DFT results

formula	symmetry	case	method	remark	result	experimental value
monoclinic Pt2PdNi4	No. 12	AFM, alternating (010) planes	BEEF-vdW	doubtful: a label or description may not fit the structure that was computed	density of states within about 0.4 eV of the Fermi energy 1.815 states/eV per atom; maximum site-projected spin moment 0.589 Bohr magnetons	-
cubic VAu	No. 221	-	TM	-	volume per atom 15.9 A^3/atom	-
CS2	P42/mnm	-	HISS	-	computed Eg 4.43 eV	-
hexagonal Ti5Mo	No. 191	-	MS0	-	density of states within about 0.2 eV of the Fermi energy 1.040 states/eV per atom	-
orthorhombic InCuSn8	No. 21	-	PBEsol	-	formation enthalpy 0.02 eV/atom	-
tetragonal TiAu4	No. 87	uniaxially strained by -3% along [110]	r2SCAN	-	computed Eg 0.00 eV	-
tetragonal KInSe2	No. 122	-	DD-r2SCANH	-	computed lowest direct bandgap 2.953 eV	KInSe2 (C2/c): band gap 2.71 eV (film, UV/visible spectroscopy)
rhombohedral HgZn4S2Se3	No. 160	(10-10) in-plane biaxial strain of -0.8%	vdW-DF-cx	-	computed Eg 0.90 eV	-